DFT results

AlGaN₂ (R3̄m) | PBE0@PBE | computed band gap: 4.1 eV
InAl₂Sb₃ (Imm2) | HSE06@PBE | computed band gap: 1.4 eV
Bi₂Sb₂SeTe₅ (Pm) | PBE+D3(BJ) | computed band gap: 0.2 eV
matlockite-type PbFBr | HSE06@PBE | computed band gap: 3.5 eV
BiSbTe₃ (Cm) | r2SCAN+D3(BJ)-ATM | computed band gap: 0.3 eV
InBi (P6₃/mmc), (101̄0) surface, slab thickness = 10.8 Å | DFT (PBEsol) | computed band gap: 0.0 eV
zinc-blende SiGe (F4̄3m), (110) surface, H-terminated 3.9 Å slab | PBE0@PBE | computed band gap: 3.5 eV; vs lab value: Si0.5Ge0.5 (alloy, amorphous): optical gap 1.43 eV (film, hydrogenated a-Si,Ge:H, about 50 at.% Ge, magnetron sputtered, Tauc plot)
HoS (Fm-3m) | hybrid DFT (HSE06) | computed band gap: 0.0 eV
GaAlO₃ (R3̄), (0001) surface, slab thickness = 8.8 Å | HSE06@PBE | computed band gap: 5.5 eV; vs lab value: GaAlO3 (alloy, R-3c): band gap 6.45 eV (film, XPS energy-loss onset)
zinc-blende CdTe (F-43m), (110) surface, 4.6 Å film | HSE06@PBE | computed band gap: 2.7 eV; vs lab value: bulk CdTe (zinc blende, F-43m): band gap 1.47 eV (298 K)
Pb₂SSe (P4/nmm), (100) surface, slab thickness = 6.4 Å | DFT (PBEsol) | computed band gap: 0.5 eV; vs lab value: bulk PbS0.5Se0.5 (alloy, Fm-3m): band gap 0.33 eV (300 K)
Pt2GeSi (Pmc21), (010) surface, 18.3 Å film | DFT (PBE) | computed band gap: 0.0 eV